Crystal	Symmetry	experimental value	Method	Incompressibility [GPa]
Bi14SnTcAs8S12	#156	-	r2SCAN+rVV10	40
NaSr2Co8Al8	#123	-	r2SCAN meta-GGA	43
LaAgAlTaO6	#216	-	r2SCAN meta-GGA	206
BaBe2N2	#140	-	r2SCAN meta-GGA	105
Mo9O23F8	#1	-	r2SCAN+U+rVV10	26
Zr3Ni5Pd4	#12	-	r2SCAN meta-GGA	186
VWC2	#194	-	r2SCAN meta-GGA	343
CsSc3O5	#11	-	r2SCAN meta-GGA	81
CuAlS2 (copper aluminum sulfide)	#33	CuAlS2 (chalcopyrite, I-42d): bulk modulus = 99 GPa	r2SCAN+rVV10	90
Ca2ThO3	P63/mmc	-	r2SCAN meta-GGA	124
AcS	#225	-	r2SCAN+rVV10	82
rock-salt tin monotelluride	-	bulk modulus = 37.8 GPa (isotropic average of measured elastic constants)	r2SCAN meta-GGA	44
Zr5In7Ga5Sn3	#66	-	r2SCAN meta-GGA	93
Zr2GaSb3	#115	-	r2SCAN meta-GGA	97
BaMg2GaAlN4	#82	-	r2SCAN meta-GGA	132
Cs2Na2SnSi11As10P2	Pm	-	r2SCAN meta-GGA	29
IrBi2	#14	-	r2SCAN meta-GGA	102
Hg4Ge23	#223	-	r2SCAN meta-GGA	65
Ca2MoRe2O12	C2/c	-	r2SCAN meta-GGA	43
GeSiO4	#82	-	r2SCAN meta-GGA	28
Au2HfIn	#225	-	r2SCAN meta-GGA	145
Ba4Ni4CrO3(PO4)(P2O7)3	P1	-	r2SCAN+U	61
Cs5As3O10	#15	-	r2SCAN+rVV10	27
V11S20	#12	-	r2SCAN meta-GGA	23
HgZn3Se3S	#8	-	r2SCAN+rVV10	67
NbGaSb	#129	-	r2SCAN+rVV10	130
BaMg2AlSb3	#12	-	r2SCAN+rVV10	36
BaNbF7	Pa-3	-	DFT (PBEsol)	47
PbSnP4N8	#8	-	r2SCAN+rVV10	90
RhCu7Al6	#166	-	r2SCAN meta-GGA	151
HfNTe	#12	-	r2SCAN meta-GGA	43
Cs2Au	#136	-	r2SCAN meta-GGA	6